| Compound | Symmetry | Case | measured | Functional | Remark | Result |
|---|---|---|---|---|---|---|
| Sr2CaTi3O9 | P4/mmm | - | - | r2SCAN | - | calculated VBM–CBM gap 2.3 eV |
| LiCl | P63mc | -0.8% biaxial strain in the (0001) plane | unstrained LiCl (Fm-3m): band gap = 9.4 eV | GW (G₀W₀@LDA) | - | calculated VBM–CBM gap 8.9 eV |
| anatase titanium dioxide | - | +2% biaxial strain in (001), no Poisson relaxation | - | Buckingham (force field) | - | lowest q = 0 optical phonon frequency ν_opt (minus sign if imaginary) 225.9 cm⁻¹ |
| Ge1 Ni1 Pt3 Si3 | Pm | - | - | MACE-MPA-0 (machine-learned potential) | - | compression modulus 171 GPa |
| Al1 Cu1 Rh1 | P3m1 | - | - | MACE-MPA-0 (machine-learned potential) | without LO-TO splitting | highest Γ-point phonon frequency 318 cm⁻¹ |
| Al2 P1 Sb1 | R3m | -1.5% biaxial strain in (10-10), no Poisson relaxation | - | HSE06 | - | calculated VBM–CBM gap 1.0 eV |
| SrPd2As2 | I4/mmm | +1% biaxial strain in the (001) plane | unstrained SrPd2As2 (ThCr2Si2 type, collapsed tetragonal, I4/mmm): band gap = 0 eV (a metal, no gap) | PBEsol | - | calculated VBM–CBM gap 0.0 eV |
| niobium disulfide | R3m | at 8 GPa | - | optB88-vdW | - | atomic volume 18 Å³ per atom |
| Al1 Ga2 N3 | P3m1 | +3% equibiaxial strain in (0001) | Al1 Ga2 N3 (alloy, P63mc): band gap = 4.09 eV (film, photoluminescence peak) | GW (G₀W₀@LDA) | - | calculated min. direct gap 3.174 eV |
| rocksalt cesium chloride | Fm-3m | +1% equibiaxial strain in (001) | unstrained CsCl (Fm-3m): volume = 43.24 Å³/atom (diffraction) | PET-OMAD-S (machine-learned potential) | - | atomic volume 42 Å³ per atom |
| Br4 Ca4 Ge1 | P-43m | - | - | PET-OMat-S (machine-learned potential) | - | atomic volume 36 Å³ per atom |
| Hf2 O8 Ti1 V1 | Pm | +2.25% equibiaxial strain in (010) | - | PET-OMat-S (machine-learned potential) | - | atomic volume 19 Å³ per atom |
| C2 Nb1 Ti1 | R-3m | - | - | PBE | - | mean density of states in a window of roughly ±0.2 eV centred on E_F 0.316 states/eV per atom; mean carrier speed at the Fermi energy 6.150 10⁵ m/s |
| Fe2 Ni9 Pt1 | P4/mmm | - | - | revTPSS | - | net spin moment 1.0 μ_B/atom |
| copper gallium telluride | - | sheet | - | PW91 | - | calculated VBM–CBM gap 0.0 eV |
| α-titanium | - | - | volume = 17.64 Å³/atom (diffraction) | PBE | - | atomic volume 17 Å³ per atom |
| Al3V3As8 | P-6 | - | - | PBEsol | - | theoretical density 4.115 g/cm^3; mean nearest-neighbour distance 2.389 Å; a-axis length 10.04 Å; c lattice constant 3.850 Å; ⟨d_NN⟩ (As site, 3-fold coordination) 2.437 Å |
| I1 P1 W1 | - | sheet | - | LDA | doubtful | mean density of states in a window of roughly ±0.2 eV centred on E_F 0.541 states/eV per atom |
| Pb4 Se3 Te1 | C2/m | +1.5% biaxial strain in (100), no Poisson relaxation | - | GFN1-xTB (tight binding) | - | strain energy 7.397 meV/atom; direction-averaged in-plane stress σ_ip (positive for tension) 2.861 GPa |
| molybdenum ditelluride | - | sheet | - | PBEsol | without LO-TO splitting | highest Γ-point phonon frequency 295 cm⁻¹ |
| Au5 Eu1 Si3 | Cmcm | - | - | PBE+U | - | net spin moment 0.0 μ_B/atom |
| As2 Ca1 Ir2 | I4/mmm | - | - | r2SCAN | - | mean density of states in a window of roughly ±0.2 eV centred on E_F 0.362 states/eV per atom |
| gamma-Si3N4 | Fd-3m | - | Si3N4 (amorphous): electron mass = 0.5 m_e (film, approximate value) | WC | - | electron band mass 0.38 m₀ |
| nickel selenide | R-3m | - | - | PBE | - | mean density of states in a window of roughly ±0.4 eV centred on E_F 0.747 states/eV per atom; largest atomic spin magnetic moment 0.287 μ_B |